DFT results

| Crystal | Symmetry | Method | Remark | Volume per atom [Å3/atom] | experiment |
|---|---|---|---|---|---|
| rock salt TiC | Fm-3m | DFT-PBEsol | - | 9.9 | volume = 10.13 Å³/atom (diffraction) |
| ScGa2InN4 | P3m1 | PET-OMAD-S (machine-learned potential) | - | 13.1 | - |
| ZnSnSe2 | R3m | SevenNet-0+D3(BJ) (machine-learned potential) | - | 26.9 | - |
| trigonal Te | P3121 | PET-OMat-S (machine-learned potential) | doubtful: it relaxed to a cell whose proportions differ from the given one's by over 8% | 35.2 | volume = 33.77 Å³/atom (diffraction) |
| Sn | P63/mmc | DFT-PBE | - | 37.2 | Sn (I41/amd): volume = 27.05 Å³/atom (diffraction) |
| Sn4Ni3 | C2/m | MACE-MPA-0 (machine-learned potential) | - | 18.3 | volume = 17.86 Å³/atom (diffraction) |
| SnSiC2 | Cm | DFT-r2SCAN | - | 12.9 | - |
| Zr2TaNb2N5 | Imm2 | DFT-PBE | - | 11.3 | - |